HSE06 predicts that Sr3Pd2O5 [Immm, no. 71] has a theoretical Eg of 1.47 eV. r2SCAN+U predicts that the (10-2) face of CaFeSbO5 [C2/c, no. 15] has a surface energy σ of 1.27 J/m^2. r2SCAN predicts that NaAu2Tl [Cmcm] has a V/N of 23.2 Å3/atom. r2SCAN gives Mg7Si2B10 [P-6m2, no. 187] a ratio of the second-largest to the largest principal plasma energy of 1, a solar absorptance of a flat surface of 30 %, a light transmittance τv of a layer of thickness 10 nm under daylight illumination of 47 %, a quasi-static Q_LSPR (−ε1/ε2) at 633 nm of 1.51, a R(633 nm) of 70 % and an absolute reflectance anisotropy between polarizations at 633 nm of 25 points. r2SCAN+rVV10 gives LiBeSb [R3m, no. 160] a crystal density of 4.54 g/cm3, an energy above the convex hull of competing phases of 9 meV/atom and an E_coh per atom of 3.10 eV atom⁻¹. r2SCAN predicts that Fe2BeAs2 [P21/m, no. 11] has a crystal density of 5.59 g/cm3, an energy above the convex hull of competing phases of 125 meV/atom, an E_coh per atom of 3.80 eV atom⁻¹ and a N(EF) of 0.31 per eV per atom. r2SCAN gives Sc4SbS2 [Cmcm, no. 63] a formation energy per atom of -1.58 eV atom⁻¹. r2SCAN predicts that KLaPt2O6 [Pmn21, no. 31] has a crystal density of 8.70 g/cm3 and an energy above the convex hull of competing phases of 126 meV/atom. r2SCAN+rVV10 gives Pt3InAs [P-6m2, no. 187] a net magnetic moment μ of 0.00 Bohr magnetons per atom. r2SCAN predicts that Hf2BeC2 [R3m, no. 160] has a formation energy per atom of -0.81 eV atom⁻¹. r2SCAN, with independent particles gives Ni4GaGe3 [Pmc21, no. 26] an imaginary part of the film's refractive index at 365 nm of 2.00 and a 365 nm refractive index (RI) of the film of 2.70. Boltzmann equation in r2SCAN, with K's mass set to 133 predicts that KSi2As3 [C2/c, no. 15] (temperature: 300, mass of: K, mass: 133.0) has a directionally averaged κL at 300 K from the r2SCAN phonon BTE with one element's mass altered of 1.19 W m-1 K-1, a lattice thermal conductivity along the most conductive direction at 300 K (BTE, r2SCAN, atomic mass of one element changed) of 1.60 W m-1 K-1, a lattice thermal conductivity along the least conductive direction at 300 K (BTE, r2SCAN, one element's atomic mass modified) of 0.36 W m-1 K-1, a κL,max/κL,min at 300 K (r²SCAN, BTE, mass of one element modified) of 4.49, a direction-averaged κL at 300 K without isotope scattering (r2SCAN phonon BTE, modified atomic mass for one element) of 1.22 W m-1 K-1 and a mean relative phonon linewidth at 300 K (BTE, r2SCAN, one element's mass changed) of 3.13 %. PBEsol predicts that Ti8O5N3F8 [P4/mmm, no. 123] (wavelength: 555, thickness: 200) has a red–green coordinate a* of 1, a CIE 1976 colour parameter b* of -14, a C*ab of 14, a solar absorptance of a flat surface of 57 %, a light transmittance τv of a layer of thickness 200 nm under daylight illumination of 9 % and an energy width of the hyperbolic regime of 0.28 eV. r2SCAN gives LuSe2 [P4/nmm, no. 129] an energy width of the hyperbolic regime of 1.79 eV, a C*ab of 31, a perceptual lightness L* of 65, a red–green coordinate a* of 16, a CIE 1976 colour parameter b* of 27 and a smallest eigenvalue of the plasma frequency tensor of 0.26 eV. AMSET without the carriers' screening of phonons (r2SCAN's bands fitted to HSE06's, with spin-orbit coupling) predicts that PbCu2O2 [C2/c, no. 15] (temperature: 900, bands: hse06, carriers: electrons, doping: 19) has an electron mobility at 900 K (AMSET) of 12 cm²/(V s), an electron drift mobility along the second-best axis at T = 900 K from AMSET of 12 cm²/(V s), a polar optical phonon (POP) fraction of intrinsic electron scattering at 900 K of 99 %, an inverse electron lifetime due to polar phonons in the impurity-free crystal at 900 K of 296.6 per ps, an electron mobility at n = 10¹⁹ cm⁻³ and 900 K (AMSET) of 12 cm²/(V s) and an electrical conductivity at an electron concentration of 10¹⁹ cm⁻³ and 900 K (AMSET) of 19 S/cm. r2SCAN predicts that CsCd2AlTe4 [P3121, no. 152] has a formation energy per atom of -0.74 eV atom⁻¹. HSE06 with spin-orbit coupling where it matters, averaged at 300 K, over all directions predicts that TlF [Cmcm, no. 63] has an average hole effective mass (HSE06) of 0.98 mₑ. r2SCAN+rVV10 gives spinel CdIn2Se4 [Fd-3m, no. 227] an elastic shear modulus of 19 GPa and a Young's modulus of elasticity of 51 GPa. r2SCAN+U gives TbFeO3 [R3c, no. 161] a formation energy per atom of -2.84 eV atom⁻¹. Experimentally, TbFeO3 (Pnma) has a formation enthalpy of -1372 kJ/mol (298.15 K, solid-state electrochemical cells and DSC). HSE06 predicts that AlSi2C4P [I-42m, no. 121] has a theoretical Eg of 2.22 eV. HSE06 gives Pb2SeS [R-3m] a theoretical Eg^dir of 0.76 eV. As measured, PbS0.5Se0.5 (alloy, Fm-3m) has a band gap of 0.33 eV (300 K). HSE06+D3 predicts that Mg2CdCl6 [C2/m, no. 12] has a theoretical Eg^dir of 5.90 eV, a crystal density of 3.06 g/cm3 and an energy above the convex hull of competing phases of 7 meV/atom. r2SCAN gives cubic ZrOS (temperature: 300) a lattice thermal conductivity along the most conductive direction at 300 K (BTE, r2SCAN) of 9.27 W m-1 K-1, a mean κ_lat at 300 K with no phonon–isotope scattering (r2SCAN phonon BTE) of 9.52 W m-1 K-1, a proportion of heat-carrying phonon scattering due to four-phonon interactions in an r2SCAN BTE calculation at 300 K of 2.8 %, a mean free path above which phonons carry half of the heat at 300 K (Boltzmann transport, r²SCAN) of 35.9 nm, a r2SCAN phonon thermal conductivity in the a direction at 300 K from Boltzmann transport theory of 9.27 W m-1 K-1 and a κ_lat,b (300 K, BTE, r2SCAN) of 9.27 W m-1 K-1. r2SCAN+rVV10 predicts that Ra2ErPaO6 [C2/m, no. 12] has a crystal density of 9.27 g/cm3 and an energy above the convex hull of competing phases of -107 meV/atom.